Simulation summary

| crystal | space group | system | theory | remark | result | measured |
|---|---|---|---|---|---|---|
| tantalum niobium nitride (Ta₂NbN₃) | Cm | -2% biaxial strain in the (001) plane | SevenNet-0 (machine-learned potential) | - | atomic volume 10.8 Å³/atom | - |
| indium bromide (InBr) | - | nanosheet | PBEsol | - | ionization potential (IP) 5.10 eV | - |
| Ga₃P₂As | P3m1 | - | revPBE+D3(BJ) | - | formation enthalpy -0.34 eV/atom | - |
| Zr₃Si₃N₈ | C2 | - | r²SCAN | - | unit-cell parameter a 9.321 angstrom; lattice constant b 7.370 angstrom; c 6.676 angstrom; ρ_calc 4.686 g cm⁻³; mean nearest-neighbour distance 1.798 angstrom; conventional unit cell angle β 133.4 degrees | - |
| cubic BaZrO₃ | - | +1.5% biaxial strain in the (001) plane | PBE | - | atomic volume 15.5 Å³/atom | unstrained BaZrO3 (Pm-3m): volume 14.73 Å³/atom (diffraction) |
| YScInN3 | P-3m1 | P-3m1 order with 33% unlike pairs | PBE | doubtful: it includes the strain energy of another functional's geometry | E − E(P3m1 ordering) 0.579 meV atom⁻¹ | - |
| wurtzite CdSe | P63mc | +2.25% shear strain between [11-20] and [1-100] | bond-order (force field) | - | strain energy 0.886 meV atom⁻¹; shear stress component 0.474 GPa | - |
| GeS | - | sheet | HSE06 | doubtful | ionization potential (IP) 7.09 eV | - |
| palladium nickel silicide (PdNi₇Si₈) | Cm | -3% biaxial strain in the (001) plane | PBEsol | - | first-shell Ni bond distance (max.) 2.784 angstrom; out-of-plane strain normal to (001) 3.471 % | - |
| Sr6Ru2ZnO12 | C2/m | at 9 GPa | PET-OMat-S+D3(BJ) (machine-learned potential) | - | atomic volume 13.0 Å³/atom | - |
| barium cerium molybdenum sulfide (Ba₂CeMoS₆) | P4/mmm | - | WC | doubtful: it includes the strain energy of another functional's geometry | formation enthalpy -1.45 eV/atom | - |
| 51R-SiC | - | - | PBE | - | unit-cell parameter a 3.095 angstrom; c 129.1 angstrom; ρ_calc 3.172 g cm⁻³; mean nearest-neighbour distance 1.895 angstrom; smallest first-neighbour distance of silicon 1.894 angstrom; first-shell Si bond distance (max.) 1.904 angstrom | a = 3.079, c = 128.43 Å (51R), density 3.218 g/cm³ (51R, 300 K) |